DFT results

Within DFT (r2SCAN), La2O3 in P63mc is found to have a formation energy of -3.61 eV per atom. Experiment gives La2O3 (P-3m1) a formation enthalpy of -1790 kJ/mol, or -3.71 eV/atom (298 K).
A neutral Ni vacancy in Ni3Si in Pm-3m was studied in DFT (r2SCAN), where its change of the net moment by a vacancy equals 0.00 μB.
Within DFT (r2SCAN), BiRuS(010) in Pc is found to have an ionization potential of 4.35 eV.
Within r2SCAN+rVV10, interstitial Cu in Mg2Sn3Se8 in P213 (remark: may include the filling of a band) is found to have a binding energy of one added Cu atom of 0.18 eV.
Li3BiMg2O6 in Fddd was studied in r2SCAN+rVV10, where its formation energy equals -2.17 eV per atom.
K2(NO2)(NO3) in C2 (spin polarization neglected) was studied in DFT (r2SCAN), where its density equals 2.11 g/cm³ and its cohesive energy equals 3.84 eV/atom.
Within DFT (r2SCAN), Zr5Ge3Te in Cmcm is found to have a volume of 19.8 Å³ per atom.
Within r2SCAN+rVV10, La5AuTe4 in C2/m is found to have a volume of 33.1 Å³ per atom.
Within DFT (r2SCAN), Lu2Mn3O6 in P-1 is found to have a shear modulus of 49 GPa and a Young's modulus of 130 GPa.
Within DFT (r2SCAN), Ta5Zn(001) in P4/mmm is found to have a surface energy of 2.17 J/m².
Within DFT (r2SCAN), germanium oxide in C2/c is found to have a volume of 13.4 Å³ per atom. In the lab, GeO2 (P42/mnm) shows a volume of 9.26 Å³/atom (diffraction).
Within r2SCANh, Y11Ga20AsO48 in P1 is found to have a net magnetic moment of 0.00 μB per atom.
K3Pd8Hg in Cm was studied in DFT (r2SCAN) (remark: with spin-orbit coupling), where its energy above competing phases equals 51 meV/atom.
Within hybrid DFT (HSE06), tin(II) sulfide in P213 is found to have a calculated band gap of 2.11 eV. In the lab, SnS (orthorhombic, Pnma) shows a band gap of 1.07 eV (ceramic).
Within hybrid DFT (HSE06), tungstic oxide in P63 is found to have a calculated least direct gap of 3.35 eV. As measured, WO3 (P21/c) has a smallest direct gap of 3.5 eV (direct optical gap, photoelectrochemical).
Within DFT (r2SCAN), Ni4GeAs in Pnma is found to have a formation energy of -0.23 eV per atom.
Within HSE06+D3, TlBi4In6GaS18 in Pm is found to have a calculated band gap of 2.28 eV.
Nb2MoO8(110) in Cm was studied in DFT (r2SCAN), where its surface energy equals 0.69 J/m².
NaFeB2O5 in P-1 was studied in DFT (r2SCAN), where its net magnetic moment equals 0.00 μB per atom.
The (110) surface of Ba2MgMoO6 in Fm-3m was studied in r2SCAN+U, where its surface energy equals 1.10 J/m².
Cs2LiMgAsTe in P21/m was studied in r2SCAN+rVV10, where its net magnetic moment equals 0.00 μB per atom.
GdAl(011) in Pbcm was studied in DFT (r2SCAN), where its work function equals 3.30 eV.
Within r2SCAN+rVV10, Ba2AgO3 in Immm is found to have a net magnetic moment of 0.00 μB per atom.
MoO3 in R3c was studied in r2SCAN+U, where its calculated least direct gap equals 2.85 eV. In the lab, MoO3 (orthorhombic alpha-MoO3, Pnma) shows a smallest direct gap of 3.2 eV (nanostructure, diffuse reflectance spectroscopy).
Within DFT (r2SCAN), the (3-11) surface plane of TlDy15O23(O2) in P1 is found to have a surface energy of 1.03 J/m².
KTaSe2 in P63/mmc was studied in r2SCAN+rVV10, where its bulk modulus equals 70 GPa.
PtTe in P63/mmc (compare: structure) was studied in LDA against the same structure relaxed again, where its energy in LDA above the lower structure in its try's report equals 140 meV per atom.
PbGaF7 in C2/m was studied in r2SCAN+rVV10, where its formation energy equals -2.46 eV per atom.
Within DFT (r2SCAN), BeGaB3O7 in C2/m is found to have a hole self-trapping energy of 0.55 eV and a depth of the self-trapped hole's level of 1.83 eV.
Within HSEsol, Mg11GaSe8S4 in P1 is found to have a formation energy of -1.35 eV per atom.
LiInF4 in Pbcn was studied in hybrid DFT (HSE06), where its calculated least direct gap equals 6.63 eV.
Within DFT (r2SCAN), Mg2Cu(013) in Fddd is found to have a surface energy of 1.02 J/m².